When MgB2Se2S2 in Cm is calculated with PET-OMat-S+D3(BJ) (machine-learned potential), the volume is 18.0 Å³ per atom.

When triclinic PtSrSe6 in P-1 is calculated with PBEsol, the volume is 30.0 Å³ per atom.

We ran AM05 on CsCl-type RuSc and found that its volume is 15.9 Å³ per atom. In experiments on it, the volume is 16.43 Å³/atom (diffraction).

When orthorhombic TaHf3C4 in Cmmm is calculated with HSE06, the volume is 12.1 Å³ per atom.

We ran HSE06 on trigonal Ga2AgNi2 in P-3m1 and found that its volume is 14.7 Å³ per atom.

When monoclinic ordered WAl0.5Ga0.5S4 in Cm is calculated with SevenNet-0 (machine-learned potential), the volume is 20.1 Å³ per atom.

When tetragonal Al4FeTi3 in P4/mmm is calculated with MS-B86bl, the volume is 15.2 Å³ per atom.

When Na3BiS4 in I-42m is calculated with PBEsol, the volume is 29.5 Å³ per atom.

We ran PET-OMAD-S (machine-learned potential) on trigonal B2NP in P3m1 and found that its volume is 8.7 Å³ per atom.

We ran LDA on monoclinic ordered Hf0.5Zr0.5Se0.75S0.5Te0.75 in Pm and found that its volume is 25.0 Å³ per atom.

We ran PBEsol on orthorhombic TiNbSi2 in Pmn21 and found that its volume is 14.8 Å³ per atom.

We ran PBEsol on tetragonal AlNi2Mo in P4/mmm and found that its volume is 12.2 Å³ per atom.

We ran HSE06 on cubic PtRuZrSc in F-43m and found that its volume is 17.4 Å³ per atom.

When tetragonal GaAu2Y3 in P4/mmm (+0.75% strain applied along the [100] axis) is calculated with PBEsol, the volume is 22.3 Å³ per atom.

We ran optB88-vdW on tetragonal Zn2RuY in I4/mmm and found that its volume is 17.2 Å³ per atom.

We ran rev-vdW-DF2 on trigonal TaZrSeTe3 in P3m1 and found that its volume is 27.9 Å³ per atom.

We ran PBEsol on fluorite CdF2 in Fm-3m and found that its volume is 13.0 Å³ per atom. Experimentally, it has a volume of 13.03 Å³/atom (diffraction).

We ran HSE06+D3(BJ) on trigonal TiSn4S4Se6 in P3m1 (at 2 gigapascals) and found that its volume is 21.7 Å³ per atom.

When tetragonal CuAu in I41/amd is calculated with r2SCAN+D3(BJ)-ATM, the volume is 14.5 Å³ per atom. Experiment gives CuAu (P4/mmm) a volume of 14.39 Å³/atom (diffraction).

When tetragonal ordered Sn0.875Ge0.125 in I-42m is calculated with HSE06, the volume is 26.3 Å³ per atom.

We ran HISS on Ba2Sr3Pd in C2/m and found that its volume is 52.6 Å³ per atom.

When monoclinic GaAl3In2As4Sb2 in Cm is calculated with r2SCAN, the volume is 26.7 Å³ per atom.

We ran HSE06 on Ru2Ge in Immm and found that its volume is 14.1 Å³ per atom.

When cubic tungsten in Im-3m (+2.25% strain applied along the [110] axis) is calculated with PBEsol, the volume is 15.8 Å³ per atom. Measurements on unstrained W (Im-3m) find a volume of 15.85 Å³/atom (298 K, diffraction).